Benchmark for Zr3Co (Cmcm)

Density
- calculated, PBEsol: 7.26 g/cm³
- calculated, r2SCAN: 6.93 g/cm³
- calculated, PBE: 6.96 g/cm³
- calculated, LDA: 7.48 g/cm³
- measured: 7.07 g/cm³ (PuBr3 (BRe3) type)

Volume
- calculated, SevenNet-l3i5 (machine-learned potential): 19.94 Å³/atom
- calculated, PET-OMAD-S (machine-learned potential): 19.05 Å³/atom
- calculated, HSE06: 19.79 Å³/atom
- calculated, PBEsol: 19.01 Å³/atom
- calculated, PBE: 19.83 Å³/atom
- calculated, HSE03: 19.78 Å³/atom
- calculated, r2SCAN: 19.93 Å³/atom
- calculated, r2SCAN+rVV10: 19.57 Å³/atom
- calculated, LDA: 18.45 Å³/atom
- calculated, HSE12s: 19.98 Å³/atom
- measured: 19.83 Å³/atom (diffraction)